Simulation summary

With HSE06, we obtain for a substitutional Pb impurity at the Al site (PbAl) in ordered Ga0.75Al0.25P [C2221] (substituted fraction x = 1/8) a substitution energy of 3.24 eV. With r2SCAN, we obtain for MnCrFe2 [Immm] (remark: doubtful) a bulk modulus B_0 of 96 GPa. With PBEsol, we obtain for Cu2PtFe [P4mm] an atomic volume of 12.4 Å3/atom. With HSE06, we obtain for a (10-11) slab of Bi6In12Ag [R-3] (16.2-Å-thick slab) (remark: doubtful: it includes the strain energy of another functional's geometry) a surface energy γ of 0.29 J/m2. Calculations on the (100) surface of B19 MoRh [Pmma] (6.6 Å film) with HSE03 (remark: doubtful: it includes the strain energy of another functional's geometry) yield a surface energy γ of 2.70 J/m2. Calculations on Se substituting for S (site 3 of 6) in Sn2S3Te [P3m1] (1 in 18) with HSE06+D3(BJ) yield an electronic DOS in a window of about ±0.4 eV centered on the Fermi energy of 0.134 states/eV per atom. Calculations on a substitutional Sr impurity at the Cs site (SrCs) in AuCsH3 [I4/mmm] (substituted fraction x = 1/6) with HSE06 (remark: doubtful: it includes the strain energy of another functional's geometry) yield a substitution energy of 0.66 eV. Calculations on the (101) surface of Lu2BiO2 [I4/mmm] (3.6 Å film) with PBEsol yield a surface energy γ of 0.93 J/m2. Calculations on Sc2NO [C2/c] with r²SCAN+D3(BJ) yield a ΔE_f of -2.86 eV per atom. With MACE-MPA-0 (machine-learned potential), we obtain for Lu3Sc3Se4S4 [P-1] a bulk modulus B_0 of 51 GPa. Calculations on In2Pd4ZrHf [P-6m2] with HISS yield an electronic DOS in a window of about ±0.4 eV centered on the Fermi energy of 0.439 states/eV per atom. Calculations on the (11-20) surface of Cd3HgS2Te2 [P3m1] (6.5 Å film) with HSE06 yield an IP of 5.99 eV. Calculations on a substitutional Sc impurity at the Ta site (ScTa) in C14 Laves phase Co2Ta (substituted fraction x = 1/12) with r2SCAN yield an electronic DOS in a window of about ±0.4 eV centered on the Fermi energy of 1.168 states/eV per atom, a spin polarization near E_F of -16.40 %, a total spin moment per cell of 36.55 μ_B and a largest local magnetic moment (spin contribution) of 1.696 μ_B. Calculations on alpha-NiMoO4 [C2/m] with HSE06 yield a lattice parameter along the a axis of 9.599 Å, a unit-cell edge length b of 8.786 Å, a cell parameter along the c axis of 7.629 Å and an angle β between the conventional lattice vectors a and c of 114.0 °. When it is measured, a = 9.592, b = 8.755, c = 7.655 Å (powder, X-ray diffraction, on the paper's own axes). Calculations on a freestanding sheet of Bi2Sb3GaTe9 [Cm] (1 ML) with r²SCAN+D4 (remark: doubtful) yield an electron affinity χ of 4.68 eV. With r2SCAN, we obtain for a neutral Sr vacancy (VSr) (next to 6 Au and 6 Ga) in Ga2Au4Mg2Sr3 [P-3m1] (44 atoms per supercell) an electronic DOS in a window of about ±0.4 eV centered on the Fermi energy of 0.495 states/eV per atom.